Calculated properties

PBE predicts that ZrHfGe2O8 [No. 119] has a minimum optical phonon frequency ω_min at the Γ point (imaginary modes negative) of 112.3 cm^-1.
PBEsol predicts that AlGaSbAs [Cm] has a minimum optical phonon frequency ω_min at the Γ point (imaginary modes negative) of 49.57 cm^-1.
PET-OMAD-S (machine-learned potential) gives Mo3Ti3C2O4 [No. 164] a minimum optical phonon frequency ω_min at the Γ point (imaginary modes negative) of 71.02 cm^-1.
Experimentally, MgCO3 (R-3c) has a refractive index of 1.65 (magnesite, orientation-averaged, visible, relative to air) and a size of the birefringence of 0.191 (magnesite, at 589 nm). PBE predicts that magnesite (MgCO3) [No. 167] has a minimum optical phonon frequency ω_min at the Γ point (imaginary modes negative) of 202.7 cm^-1, a mean electronic dielectric constant ε∞ of 2.740, an isotropically averaged refractive index n(λ → ∞) of 1.655 and a ne − no of -0.194.
LDA gives LaAgO2 [R-3m] (-2% uniaxial strain along [0001]) a minimum optical phonon frequency ω_min at the Γ point (imaginary modes negative) of 86.91 cm^-1.
PBEsol gives Ga2NP [No. 31] a minimum optical phonon frequency ω_min at the Γ point (imaginary modes negative) of 61.04 cm^-1.
PET-MAD-S 1.6 (machine-learned potential) predicts that Al6WTi [No. 12] has a minimum optical phonon frequency ω_min at the Γ point (imaginary modes negative) of 151.6 cm^-1.
MACE-MPA-0 (machine-learned potential) predicts that HfZr2TiN4 [Pmm2] has a minimum optical phonon frequency ω_min at the Γ point (imaginary modes negative) of 103.7 cm^-1.
PET-OMat-S (machine-learned potential) gives TaN [No. 194] a minimum optical phonon frequency ω_min at the Γ point (imaginary modes negative) of 118.8 cm^-1.
In the lab, ScLaO3 (Pnma) shows a refractive index of 2.15 (film, ellipsometry at 400 nm). PBEsol gives ScLaO3 [No. 164] a minimum optical phonon frequency ω_min at the Γ point (imaginary modes negative) of 77.89 cm^-1, a mean electronic dielectric constant ε∞ of 5.137, an isotropically averaged refractive index n(λ → ∞) of 2.267 and a ne − no of -0.051.
PET-MAD-S 1.6 (machine-learned potential) predicts that PtPdGe [No. 38] has a minimum optical phonon frequency ω_min at the Γ point (imaginary modes negative) of 40.21 cm^-1.
PBE+D3(BJ) predicts that 1T-SnSe2 [No. 164] (uniaxial strain ε = +0.75% along [11-20]) has a minimum optical phonon frequency ω_min at the Γ point (imaginary modes negative) of 123.3 cm^-1.